{"compound": "InGaAsSb", "space_group": "Pmm2, #25", "system": "lattice parameters set to InGaPSb values", "method": "rev-vdW-DF2", "remark": "without LO-TO splitting", "highest zone-center phonon [cm⁻¹]": 251}
{"compound": "Cu2GaAlO4", "space_group": "C2/m", "method": "MACE-MPA-0 (machine-learned potential)", "shear modulus (Hill average) [GPa]": 62.91, "Young's modulus (Hill average) [GPa]": 165.3, "Poisson's ratio (Hill average)": 0.314, "longitudinal speed of sound in a polycrystal [km/s]": 6.505, "transverse speed of sound in a polycrystal [km/s]": 3.387, "elastic Debye temperature [K]": 509.0}
{"compound": "BiScO3", "space_group": "P3m1", "method": "SevenNet-l3i5+D3(BJ) (machine-learned potential)", "volume [Å³ per atom]": 13.3, "lab value": "BiScO3 (C2): volume = 13.73 Å³/atom (diffraction)"}
{"compound": "CaCdZn6S8", "space_group": "P-42m", "method": "rSCAN", "hole mass (harmonic mean over directions) [m_e]": 0.559}
{"compound": "MgPtTiO4", "space_group": "Imma", "system": "+2% uniaxial strain along [001]", "method": "DFT-PBEsol", "longest distance from Mg to its first shell of neighbours [Å]": 2.080, "mean transverse strain [%]": -0.661}
{"compound": "Cs₄RhPtF₁₂", "space_group": "P3̄m1, #164", "method": "DFT-r2SCAN", "remark": "doubtful: it includes the strain energy of another functional's geometry", "formation energy [eV per atom]": -2.43}
{"compound": "Bi₄Se₃Te₃", "space_group": "Pm, #6", "method": "DFT-HSE06", "calculated smallest direct gap [eV]": 1.098}
{"compound": "CuGaAsCl", "space_group": "I2₁2₁2₁, #24", "method": "DFT-HSE06", "remark": "doubtful: the step to a band edge, which was taken from another method's bands, may not hold here", "calculated smallest direct gap [eV]": 1.375}
{"compound": "CoPd", "space_group": "P4/mmm, #123", "method": "DFT-r2SCAN", "density of states within about 0.2 eV of the Fermi level [states/eV per atom]": 0.802, "mean Fermi velocity [10⁵ m/s]": 4.317, "spin polarisation near the Fermi level [%]": -66.85, "largest spin moment on one atom [μB]": 2.144, "lab value": "CoPd (phase not stated): ordered moment = 2 μB (for Co, neutron diffraction)"}
{"compound": "Cd3HgS4", "space_group": "Pm", "method": "DFT-PBE", "volume [Å³ per atom]": 26.3}
{"compound": "TaSbO₅", "space_group": "Cmcm, #63", "method": "DFT-r2SCAN", "remark": "doubtful", "calculated smallest direct gap [eV]": 1.747}
{"compound": "TaCoAl₂", "space_group": "P4/mmm, #123", "method": "PET-OMat-S (machine-learned potential)", "volume [Å³ per atom]": 14.5}